Calculated properties

CuAl3P2Se2 in P-4m2
functional: an optimally tuned hybrid with spin-orbit coupling
theoretical band-gap energy: 2.2 eV

Zr2GeTe in P63/mmc, spin-unpolarized
functional: r2SCAN+rVV10
density: 7.08 g cm⁻³
E_coh: 5.56 eV per atom
DOS(E_F): 0.201 per eV per atom

(120) low clinoenstatite magnesium metasilicate surface
functional: r2SCAN
surface energy per unit area: 1.4 J m-2

(102) LaNiSb2 surface in P4/nmm, spin-unpolarized
functional: r2SCAN+rVV10
work function φ: 4.0 eV

H3AsO3 in R3
functional: r2SCAN+rVV10
separation between the STH level and the top of the valence band: 2.48 eV
self-trapping energy E_ST of a hole: 0.781 eV

SbAsTe3 in C2/m
functional: r2SCAN+rVV10
lowest E_f (antisite pair): -0.07 eV

LaWBO6 in P21
functional: r2SCAN
theoretical band-gap energy: 4.4 eV

YGa2 in P6/mmm
functional: r2SCAN
magnetic moment: 0.0 μ_B/atom

cristobalite-type boron arsenate in I-4
functional: HSE06
volume: 12 Å^3/atom
measured: volume 11.26 Å³/atom (diffraction)

Pt5CdAs in P4/mmm, (112) surface
functional: r2SCAN
work function φ: 5.1 eV

BeGeN2 in Pmc21
functional: r2SCAN
hydrogenic donor ionization energy E_D: 54.9 meV
effective Bohr radius of a hydrogenic donor: 14.3 Å
static relative permittivity ε_r screening a point charge: 9.2

Hf3Ni2Si3 in Cmcm
functional: r2SCAN
G: 102 GPa
elastic modulus: 257 GPa

Sr4Sn11NbO16 in P1
functional: r2SCAN
magnetic moment: 0.0 μ_B/atom

Cu2CdGeTeS3 in Cm, antimony on the sulfur site (Sb_S)
functional: r2SCAN, against HSE06's band edges
acceptor ionization energy: 0.98 eV
depth ΔE of the deepest defect level from the closer of E_c and E_v: 0.22 eV

Be2TeSe in I-42d, (102) surface
functional: r2SCAN+rVV10
valence band maximum below the vacuum level: 5.8 eV

Ni21In2P6 in Fm-3m
functional: r2SCAN
theoretical band-gap energy: 0.0 eV